Computed values

| Crystal | Symmetry | Case | experiment | Theory | Remark | Result |
|---|---|---|---|---|---|---|
| TaNbInC | P63/mmc | - | - | DFT (r2SCAN) | - | volume per atom 16 Å³ per atom |
| AlTa$_4$Te$_4$ | Pbam, #55 | - | - | r²SCAN+rVV10 | - | net magnetization 0.0 μ_B/atom |
| beta-FeB | Pnma | (211) surface | FeB (Pnma): work function = 3.6 eV | DFT (r2SCAN) | - | electron work function 4.8 eV |
| Sc$_4$Ta$_2$C$_5$ | P$\bar{3}$m1, #164 | - | - | DFT (r2SCAN) | - | E$_{form}$ -0.7 eV per atom |
| Mo4NiGe3 | I4/mcm | (211) surface, no spin | - | DFT (r2SCAN) | - | specific surface energy 2.0 J m⁻² |
| Mg7Ga8SiSe12S8 | P3m1 | - | - | HSE06+D3 | - | computed band gap with SOC 0.41 eV; density 4.27 g/cm^3; energy above the lowest-energy combination of other phases 54 meV per atom |
| Ca$_5$Au$_2$Sb | I4/mcm, #140 | - | - | DFT (r2SCAN) | - | net magnetization 0.0 μ_B/atom |
| GaAl$_3$O$_6$ | Pmma, #51 | - | GaAl3O6 (alloy, R-3c): band gap = 7.88 eV (film, XPS energy-loss onset) | hybrid DFT (HSE06) | - | computed direct gap E$_g$^dir 5.13 eV; density 4.26 g/cm^3; energy above the lowest-energy combination of other phases 35 meV per atom |
| clinocervantite (SbO$_2$) | - | - | volume = 12.66 Å³/atom (diffraction) | r²SCAN+rVV10 | - | volume per atom 13 Å³ per atom |
| Ti$_2$CdSb$_3$ | P$\bar{4}$m2, #115 | - | - | DFT (r2SCAN) | - | net magnetization 0.0 μ_B/atom |
| Cd5Mn2O8 | Immm | - | - | r²SCAN+U | - | volume per atom 13 Å³ per atom |
| YNiGe$_2$ | Cmcm, #63 | (131) facet | - | RPBE | on (131), next to Ni and Y | DFT-RPBE energy of side-by-side H$_2$ dissociation products 0.13 eV |
| Cu$_{13}$NiO$_8$ | Cm, #8 | (001) facet, slab: large | - | RPBE | relaxed again to a volume 11% larger than its try's | E$_{ad}$ of O using RPBE 2.21 eV; RPBE-calculated adsorption energy E$_{ads}$ for OH 0.83 eV; difference in adsorption energy (O minus OH) calculated with the RPBE functional 1.38 eV |
| Cu2ZnTiS4 | I-4 | - | - | hybrid DFT (HSE06) | - | E$_{form}$ -0.9 eV per atom |
| Mg$_2$Sc$_2$Zr$_6$C$_3$N$_7$ | Cmmm, #65 | - | - | DFT (r2SCAN) | - | volume per atom 12 Å³ per atom |
| ScRu8Si7 | Pm-3m | - | - | revTPSS | - | density 8.63 g/cm^3; density of states at the Fermi level 0.15 per eV per atom |
| K$_2$LiTi$_4$Si$_8$O$_{24}$ | P$\bar{1}$, #2 | - | - | DFT (r2SCAN) | - | incompressibility 76 GPa |
| SiB$_4$O$_8$ | I$\bar{4}$, #82 | (100) facet | - | DFT (r2SCAN) | - | VBM depth below vacuum 8.2 eV |
| Cu$_3$Cd$_2$Ga | P4$_1$32, #213 | - | - | DFT (r2SCAN) | - | G 57 GPa; Young modulus 147 GPa |
| TaW4C5 | P63/mmc | - | - | DFT (r2SCAN) | - | incompressibility 387 GPa |
| LiBr | F$\bar{4}$3m, #216 | (110) facet | - | r²SCAN+rVV10 | - | specific surface energy 0.3 J m⁻² |
| LaTaNi$_2$Si$_2$ | P6$_3$/mmc, #194 | - | - | DFT (r2SCAN) | - | incompressibility 138 GPa |
| AcCuAs$_2$ | Imm2, #44 | (141) facet | - | r²SCAN+rVV10 | - | specific surface energy 1.0 J m⁻² |
| Zr$_3$Tl$_2$B$_4$ | P$\bar{6}$m2, #187 | - | - | r²SCAN+rVV10 | - | density 9.04 g/cm^3; cohesive energy per atom 6.04 eV per atom; density of states at the Fermi level 0.356 per eV per atom |